Simulation summary

| Compound | Symmetry | Method | Result | measured |
|---|---|---|---|---|
| cubic Al1 Fe1 | #221 | BEEF-vdW | isotropic shear modulus 97.6 GPa; isotropic Young's modulus 235 GPa; isotropic Poisson's ratio 0.205 | Young's modulus 261 GPa (B2) |
| rock-salt ZrC | Fm-3m | optB88-vdW | isotropic shear modulus 164 GPa; isotropic Young's modulus 396 GPa; isotropic Poisson's ratio 0.207; elastic constant C11 468 GPa; elastic constant C12 103 GPa; elastic constant C13 103 GPa | shear modulus 170 GPa (single crystal), Young's modulus 400 GPa (B1), Poisson's ratio 0.2 (face-centred cubic), C11 470 GPa (rock salt (B1)), C12 98.7 GPa (rock salt, single crystal) |
| cubic Al6 Ca4 O16 W1 | #217 | r²SCAN0 | isotropic shear modulus 39.0 GPa; isotropic Young's modulus 103 GPa; isotropic Poisson's ratio 0.316; elastic constant C11 120 GPa; elastic constant C12 79.4 GPa; elastic constant C13 79.4 GPa | - |
| scheelite-type ZrGeO4 | - | PBE0 | isotropic shear modulus 99.9 GPa; isotropic Young's modulus 262 GPa; isotropic Poisson's ratio 0.312; elastic constant C11 431 GPa; elastic constant C12 183 GPa; elastic constant C13 142 GPa | - |
| GdFeO3 | Pnma | r²SCAN+D3 | isotropic shear modulus 86.3 GPa; isotropic Young's modulus 225 GPa; isotropic Poisson's ratio 0.307; elastic constant C11 294 GPa; elastic constant C12 147 GPa; elastic constant C13 149 GPa | - |
| inverse spinel NiFe2O4 | Imma | rev-vdW-DF2 | isotropic shear modulus 60.4 GPa; isotropic Young's modulus 163 GPa; isotropic Poisson's ratio 0.349 | NiFe2O4 (Fd-3m): shear modulus 73.4 GPa (polycrystal, 298 K), Young's modulus 180 GPa, Poisson's ratio 0.327 (polycrystal, 298 K) |
| alpha-WB | - | optB86b-vdW | isotropic shear modulus 204 GPa; isotropic Young's modulus 512 GPa; isotropic Poisson's ratio 0.257; elastic constant C11 565 GPa; elastic constant C12 244 GPa; elastic constant C13 238 GPa | WB (β, orthorhombic Bf CrB-type, Cmcm): Young's modulus 608 GPa |
| brucite Mg(OH)2 | #164 | revTPSS | isotropic shear modulus 38.6 GPa; isotropic Young's modulus 91.1 GPa; isotropic Poisson's ratio 0.180; elastic constant C11 159 GPa; elastic constant C12 45.8 GPa; elastic constant C13 9.7 GPa | shear modulus 35.8 GPa (Brillouin elastic constants), C11 156.7 GPa (brucite, trigonal, single crystal, 300 K, Brillouin scattering), C12 44.4 GPa (brucite (CdI2-type, trigonal), single crystal, 300 K, Brillouin spectroscopy), C13 12 GPa (brucite, trigonal, single crystal, 300 K, Brillouin scattering) |